## HfS₂ (P4₂/nmc, No. 137)
GW (G0W0 from LDA) results
calculated band gap: 1.41 eV
expt.: HfS2 (P-3m1): band gap 1.9 eV

## Ti3C2 MXene (P63/mmc)
DFT-r2SCAN results
calculated band gap: 0.00 eV

## AlGaO₃ (Cm, No. 8), ε_[001] = +0.8%, uniaxial
HSEsol results
calculated band gap: 4.90 eV
expt.: AlGaO3 (alloy, R-3c): band gap 6.45 eV (film, XPS energy-loss onset)

## AlGa₂InO₆ (Cm, No. 8), +0.75% biaxial strain parallel to (010)
DFT-PBE results
calculated band gap: 1.90 eV

## GeO₆SnZn₂ (R3, No. 146)
HSE06@PBE results
calculated band gap: 3.69 eV

## Ge₂SSe (Pm, No. 6), under biaxial strain of +3% in the (001) plane, other dimensions fixed
rVV10 results
calculated band gap: 1.14 eV
expt.: unstrained Ge2SSe (alloy, Pnma): band gap 1.28 eV (optical absorption)

## Sb (Fm-3m, No. 225)
revPBE results
calculated band gap: 0.00 eV
expt.: Sb (amorphous): band gap 0.1 eV

## K₂NbO₆Ta (P4/mmm, No. 123)
DFT-HSE06 results
calculated band gap: 2.97 eV
expt.: KTa0.5Nb0.5O3 (alloy): band gap 3.6 eV

## Al₃InN₈Sc₄ (C2/m, No. 12), ε_[100] = +0.5%, uniaxial
DFT-PBE results
calculated band gap: 1.07 eV

## cubic Na₃SbSe₄, -2.4% biaxial strain parallel to (001)
DFT-HSE06 results
calculated band gap: 1.75 eV

## Ge2ZrSiO6 (Pmm2)
r²SCANh results
calculated band gap: 2.68 eV

## Ba2OS (R-3m)
HSE06@PBE results
calculated band gap: 3.03 eV

## BrNa₂O₈P (P3, No. 143)
DFT-PBEsol results
calculated band gap: 0.00 eV

## Ag₂Cu₄Ni (I4mm, No. 107), -3% biaxial strain parallel to (001)
vdW-DF-C09 results
calculated band gap: 0.00 eV

## Al₄SSe₃ (P3m1, No. 156)
PBE+D3(BJ) results
calculated band gap: 1.15 eV

## GaInO₃ (C2/m, No. 12), P = 16 GPa
HSE06@PBE results
calculated band gap: 3.53 eV
expt.: GaInO3 (β-Ga2O3 type, C2/m) at ambient pressure: band gap 3.3 eV (approximate)